Simulation summary

A sheet of Hf2SSe3 was studied in DFT-HSE06, where its theoretical min. direct gap equals 1.231 eV.
Within GW (G0W0@PBE), SrSe in Fm-3m (fixed SrTe cell) is found to have a theoretical min. direct gap of 3.580 eV. In experiments on unstrained SrSe (NaCl structure, Fm-3m), the smallest direct gap is 4.47 eV (2 K, at X).
Al2PSb in R3m (at 6 GPa) was studied in DFT-r2SCAN, where its theoretical min. direct gap equals 1.093 eV.
Within DFT-HSE06, C in Fd-3m is found to have a theoretical min. direct gap of 6.980 eV. Measurements on it find a smallest direct gap of 7.3 eV (ultraviolet reflectance with Kramers-Kronig analysis).
Within TPSS, ordered SnS0.5Se1.5 in P3m1 is found to have a theoretical min. direct gap of 0.984 eV.
A freestanding sheet of Hg2SnBr6 was studied in DFT-HSE06, where its theoretical min. direct gap equals 2.633 eV.
Within HSE06@PBE, Ta3NbO10 in Pm (+0.5% uniaxial strain along [001]) is found to have a theoretical min. direct gap of 4.337 eV.
Within HSEsol, ordered AgBr0.75Cl0.25 in Pm-3m (fixed Na4Br3Cl cell) is found to have a theoretical min. direct gap of 3.433 eV.
SnSi5 in P3m1 (+0.5% (0001) biaxial strain) was studied in PBE0 (remark: doubtful: the step to a band edge, which was taken from another method's bands, may not hold here), where its theoretical min. direct gap equals 1.644 eV.
ZnAl2SiO6 in P-3m1 (external pressure of 1.5 GPa) was studied in HSE06@PBE, where its theoretical min. direct gap equals 2.645 eV.
rock-salt CdO was studied in DFT-r2SCAN (remark: doubtful: the gap is so narrow that the bands may be crossed or inverted), where its theoretical min. direct gap equals 1.332 eV. Measurements on it find a smallest direct gap of 2.29 eV (polycrystal, Burstein-shifted, degenerate n-type, 0.9-1.6e20 electrons per cm3, photocurrent quantum-yield spectra).
Within DFT-PBEsol, ordered In0.25Ga0.75P in Cm (+1.2% (100) biaxial strain) is found to have a theoretical min. direct gap of 1.016 eV.